Simulation summary

[GGA-PBEsol] 2H-GaP: atomic volume = 20.6 Å³/atom [experiment: GaP (F-43m): volume = 20.24 Å³/atom (diffraction)]
[GGA-PBEsol] rubidium indium bromide (RbInBr4) (P21/c, no. 14): atomic volume = 34.2 Å³/atom
[GGA-PBE] SnZr2SiO8 (I-4m2, no. 119): atomic volume = 12.4 Å³/atom
[GGA-PBEsol] Nb2BiTaLi4O12 (C2, no. 5): atomic volume = 12.5 Å³/atom
[PET-OMAD-S+D3(BJ) (machine-learned potential)] Ag4Br3Cl (Pm-3m, no. 221): atomic volume = 21.3 Å³/atom
[GGA-PBEsol] HfSi2N4 (Cc, no. 9): atomic volume = 10.6 Å³/atom
[LDA] Ag5NiSn2 (Pmm2): atomic volume = 16.6 Å³/atom
[GGA-PBEsol] LiMgPtSn (F-43m): atomic volume = 16.5 Å³/atom [experiment: volume = 16.36 Å³/atom (diffraction)]
[PET-MAD-S 1.6+D3(BJ) (machine-learned potential)] cesium rubidium lead chloride (Cs7RbPb2Cl12) (R32, no. 155): atomic volume = 36.8 Å³/atom
[r²SCAN] Cd4S2SeTe (Pm): atomic volume = 28.6 Å³/atom
[PET-OMat-S (machine-learned potential)] VTl2CS (P-6m2, no. 187): atomic volume = 20.4 Å³/atom
[GGA-PBE] CdHgZnTe3 (Cm): atomic volume = 34.1 Å³/atom
[PET-OMAD-S (machine-learned potential)] Al5PAs3Sb (Cm): atomic volume = 23.5 Å³/atom
[r²SCAN] gallium aluminum antimonide (Ga4AlSb5) (Imm2, no. 44): atomic volume = 29.0 Å³/atom
[MACE-MPA-0+D3(BJ) (machine-learned potential)] LiNaN2O6 (R-3, no. 148): atomic volume = 11.2 Å³/atom
[GGA-PBEsol] Sr3La4 intermetallic (Cm, no. 8): atomic volume = 40.4 Å³/atom